Computed values

Formula & Symmetry & Case & Method & Remark & Result & measured \\
\hline
CoPtP(201) surface & Pnma & treated as non-magnetic & r2SCAN & - & WF 5.17 eV & - \\
Hf$_{3}$Mo$_{9}$N$_{16}$ & P2/m & - & r2SCAN & the magnetic order is undecided & maximum on-site magnetic moment 0.95 μ_B; magnetization 0.04 T; abs((N_↑ − N_↓)/(N_↑ + N_↓)) at E$_{F}$ 75 % & - \\
Y(SeH)Se & Pmn2$_{1}$ & - & HSE06 & - & calculated band gap 2.97 eV & - \\
CuTcO4 & P-43m & - & r²SCAN+U+rVV10 & - & average volume per atom 13.0 Å³ per atom & - \\
Ni$_{2}$Cu$_{7}$Be$_{8}$Pb & P4/nmm & - & r2SCAN & the magnetic order is undecided & magnetic moment 0.02 Bohr magnetons per atom & - \\
BaAgCuSiS$_{4}$ & I$\bar{4}$ & - & HSE06 & - & average volume per atom 22.1 Å³ per atom & - \\
Li$_{3}$Sr$_{2}$Bi(11$\bar{2}$3) surface & R$\bar{3}$m & - & r²SCAN+rVV10 & - & WF 2.77 eV & - \\
TiPtGa & P6$_{3}$/mmc & - & PBEsol & - & average volume per atom 14.9 Å³ per atom & - \\
Na2MgSiO4 & Pc & - & HSE06 & - & calculated band gap 5.59 eV & - \\
Ho$_{5}$Ru$_{2}$Te$_{2}$ & Cmce & - & r²SCAN+rVV10 & - & average volume per atom 25.2 Å³ per atom & - \\
LiNiBi(101) surface & Pnma & - & r2SCAN & on (101), next to Ni & DFT-r2SCAN transition-state energy for bond cleavage in H$_{2}$ -0.22 eV; DFT-r2SCAN energy of side-by-side H$_{2}$ dissociation products -0.43 eV & - \\
silicon(IV) selenide & I$\bar{4}$2d & - & r²SCAN+rVV10 & - & average volume per atom 25.6 Å³ per atom & SiSe2 (Ibam): volume 28.25 Å³/atom (diffraction) \\